DFT results

| crystal | symmetry | case | theory | remark | mean atomic volume [Å3/atom] | measured |
|---|---|---|---|---|---|---|
| cubic CsPbBr3 | Pm-3m, no. 221 | - | PBE | - | 43.1 | volume = 40.45 Å³/atom (diffraction) |
| h-WO3 | P6/mmm, no. 191 | - | rev-vdW-DF2 | - | 15.3 | volume = 14.99 Å³/atom (diffraction) |
| Sc3SbSeTe5 | Cm, no. 8 | - | PBE | - | 31.4 | - |
| InSc3O6 | R3, no. 146 | (0001) biaxial strain, ε = +1% | PBEsol | - | 12.0 | - |
| Sr2MnMoO6 | Fm-3m, no. 225 | under 4.5 GPa pressure | PBE | doubtful | 11.7 | Sr2MnMoO6 (P21/c) at ambient pressure: volume = 12.81 Å³/atom (diffraction) |
| NaNbS2 | P63/mmc, no. 194 | (10-10) biaxial strain, ε = +3% | PBE | - | 18.9 | unstrained NaNbS2 (P63/mmc): volume = 17.81 Å³/atom (diffraction) |
| Ti3Mo3Co7 | R3m | -0.75% biaxial strain in the (11-20) plane | EAM (force field) | - | 13.6 | - |
| simple cubic Bi | - | - | PBE | - | 35.0 | Bi (R-3m): volume = 35.38 Å³/atom (diffraction) |
| W4Mo2Ir3Ag3 | Pm, no. 6 | (001) biaxial strain, ε = -3% | PBEsol | - | 14.7 | - |
| In2O | Pn-3m, no. 224 | - | r²SCAN | - | 21.1 | - |
| Sr2TiSnO6 | Fm-3m, no. 225 | under 3 GPa pressure | vdW-DF-C09 | - | 12.5 | - |
| Mg2GaVP4 | I-4 | -1% biaxial strain in the (100) plane | PBEsol | - | 21.6 | - |